HSE06 hybrid DFT gives the (100) face of As2Ga2InSb [I-4m2] (film 4.2 angstroms in thickness) (remark: doubtful: it includes the strain energy of another functional's geometry) a surface energy of 0.4 J/m2.
DFT (PBEsol) predicts that Nb-site Bi (Bi_Nb) in NbS (niobium monosulfide) [P3m1] (1 in every 18 substituted) has a density of states within about 0.4 eV of the Fermi level of 0.608 states/eV per atom.
DFT (PBEsol) gives IrNiTaZn [I-4m2] a lowest optical phonon at the zone centre (negative if imaginary) of 140.5 cm⁻¹.
MACE-MPA-0 (machine-learned potential) gives Fe5Pd2Pt3 [P4/mmm] a shear modulus (Hill average) of 80.24 GPa, a Young's modulus (Hill average) of 210.4 GPa, an elastic constant C11 of 346.8 GPa, an elastic constant C12 of 91.30 GPa, an elastic constant C13 of 146.8 GPa and an elastic constant C33 of 221.3 GPa.
DFT (PBEsol) gives a neutral vacant Cu site (Va_Cu) (site 4 of 5) in AgCu5Ni [I4mm] (simulation box of 35 atoms) a density of states within about 0.4 eV of the Fermi level of 0.586 states/eV per atom.
DFT (PBEsol) predicts that the (101) surface of Ta4FeRh [P4/mcc] (5.9 Å film) has a density of states within about 0.2 eV of the Fermi level of 1.116 states/eV per atom.
Measurements on undoped GeO2 (rutile, P42/mnm) find a band gap of 4.68 eV (10 K, optical absorption). HSE06 hybrid DFT predicts that Be substituting for Ge in rutile GeO2 [P42/mnm] (1 in 16) (remark: doubtful: the run may have ended in a false, metastable or unconverged electronic or spin state) has a computed widest gap near the Fermi level of 3.654 eV and a computed gap between filled and empty levels of 0.049 eV.
LDA (VWN) gives the (10-11) surface of Fe2CoNi2 [R-3m] (8.5 Å film) (remark: doubtful: the cells may differ in a second way, such as a distortion that only some of them made, so their differences needn't come from the stated change) a density of states within about 0.2 eV of the Fermi level of 1.119 states/eV per atom.
optB88-vdW predicts that a neutral C interstitial in Zr2Ta2MoC5 [C2/m] (30-atom cell, from the pure elements) (remark: doubtful: it includes the strain energy of another functional's geometry) has a formation energy of 3.7 eV.
MACE-MPA-0 (machine-learned potential) predicts that a neutral interstitial N atom (N_i) in InNb6Ta [Pm-3] (32 atoms per supercell, pure elements as reference) has a formation energy of -1.5 eV.
DFT-LDA gives FeGe2ScZr [C2/m] (remark: doubtful: it includes the strain energy of another functional's geometry) a formation energy of -0.8 eV/atom.
WC predicts that Cu2HfIn [Fm-3m] has a computed band gap of 0.0 eV.
DFT (PBEsol) gives the (10-10) face of wurtzite lithium bromide [P63mc] (film 14.3 angstroms in thickness) an electron affinity of 2.2 eV.
DFT-LDA gives Bi4Cl4S2SeTe [Cm] a hole mass (harmonic mean over directions) of 1.558 m_e.
r2SCAN meta-GGA predicts that Mg2Si2Y [P4/mmm] has a lattice constant a of 4.172 Å and a lattice constant c of 5.771 Å.
HSE06 hybrid DFT predicts that the (100) face of Au3BaSi [I4mm] (film 4.7 angstroms in thickness) has a density of states within about 0.2 eV of the Fermi level of 0.469 states/eV per atom.
HSE06 hybrid DFT gives BaCaS2 [P63/mmc] a lattice constant a of 4.216 Å, a lattice constant c of 14.26 Å, a density of 3.653 g/cm³, a mean distance to the nearest neighbour of 2.964 Å and a shortest distance between two atoms of 2.906 Å.
EAM (force field) gives TiCuAl2 [R-3m] an elastic constant C44 of 27.88 GPa, a Poisson's ratio (Hill average) of 0.339, a longitudinal speed of sound in a polycrystal of 5.452 km/s, a transverse speed of sound in a polycrystal of 2.694 km/s and an elastic Debye temperature of 358.2 K.
DFT (PBEsol) gives Ba4GeSi [R-3m] a formation energy of -0.4 eV/atom.
Measurements on TlBr (Pm-3m) find a volume of 31.52 Å³/atom (diffraction). r²SCAN+rVV10+SOC predicts that TlBr (thallium bromide) [P63/mmc] has a volume of 35 Å³/atom.
Experimentally, MgTe (F-43m) has a band gap of 3.6 eV. HSE12 gives MgTe (magnesium telluride) [R-3m] a computed smallest direct gap of 3.264 eV.
r2SCAN meta-GGA predicts that LuNb2O8Sc [P2] has a computed band gap of 4.0 eV.
DFT (PBEsol) predicts that a neutral Pd vacancy in Pt9Pd2Sb [P4/mmm] (24-atom cell, from the pure elements) has a formation energy of 0.9 eV.
r2SCAN meta-GGA predicts that a neutral vacant Sr site (Va_Sr) in Au4Pd2Sr [I4/mmm] (28 atoms per supercell, pure elements as reference) has a formation energy of 3.9 eV.
BEEF-vdW gives the (001) face of Cu4MnTe4 [I-42m] (film 5.9 angstroms in thickness) a work function of 4.8 eV.
HSEsol predicts that a (110) film of MgTiCuIn (about 11 Å thick, with Al for the outermost In) has a density of states within about 0.2 eV of the Fermi level of 0.344 states/eV per atom, a spin polarisation near the Fermi level of 3.35 % and a largest spin moment on one atom of 1.092 μB.
r²SCAN+rVV10 predicts that Sn-site As (As_Sn) (site 2 of 4) in GeSi7Sn8 [P-4] (1 in every 16 substituted) has a computed gap between filled and empty levels of 0.000 eV.
HISS gives the (110) face of O6PbRa2Te [Fm-3m] (film 9.2 angstroms in thickness) a computed band gap of 2.3 eV.
PET-OMat-S (machine-learned potential) gives Au8CdInSb6 [Immm] a shear modulus (Hill average) of 14.71 GPa, a Young's modulus (Hill average) of 41.21 GPa, a highest zone-centre vibration of the computed cell of 125.1 cm⁻¹, an energy of mixing from Au4InSb3 and Au4CdSb3 in the Cmmm structure of -0.501 meV/atom, a Poisson's ratio (Hill average) of 0.401 and a longitudinal speed of sound in a polycrystal of 2.832 km/s.
HSE06 hybrid DFT predicts that the (10-10) face of β-dichromium nitride (film 12.3 angstroms in thickness) has a density of states within about 0.2 eV of the Fermi level of 0.463 states/eV per atom.
DFT (PBEsol) predicts that a (001) slab of Ba4InO (roughly 9 angstroms thick, using the ordered phase's crystallographic axes) has a density of states within about 0.2 eV of the Fermi level of 1.225 states/eV per atom.
MACE-MPA-0 (machine-learned potential) predicts that a neutral Sr-on-Ga antisite (Sr_Ga) in GaOSr3 [Pm-3m] (40 atoms per supercell, pure elements as reference) has a formation energy of 2.5 eV.